Computed values

| formula | space group | case | method | result | expt. |
|---|---|---|---|---|---|
| Ti4NiGaN2 | No. 187 | [1-100] axis strained uniaxially by -1.5% | DFT (r2SCAN) | lattice parameter a 2.943 Å; c 12.99 Å; volumetric mass density 5.870 g/cm³; mean NN distance 2.213 Å; shortest Ga–X distance (X in the first shell) 2.763 Å; distance from gallium to the furthest atom in its first coordination sphere 2.989 Å | - |
| Ti3NbAl2N2 | P3m1 | - | DFT (r2SCAN) | lattice parameter a 2.990 Å; c 13.78 Å; volumetric mass density 4.958 g/cm³; mean NN distance 2.276 Å | - |
| Ta6Mo | I4/mmm | -3% biaxial strain in the (110) plane | DFT (r2SCAN) | lattice parameter a 3.275 Å; c 22.53 Å; volumetric mass density 16.27 g/cm³; mean NN distance 2.744 Å; shortest Mo–X distance (X in the first shell) 2.718 Å; distance from molybdenum to the furthest atom in its first coordination sphere 2.840 Å | - |
| Mg2Ni3Si | No. 166 | - | DFT (r2SCAN) | lattice parameter a 4.946 Å; c 10.96 Å; volumetric mass density 5.422 g/cm³; mean NN distance 2.442 Å; shortest Ni–X distance (X in the first shell) 2.319 Å; distance from nickel to the furthest atom in its first coordination sphere 2.830 Å | a = 5.004, c = 11.089 Å |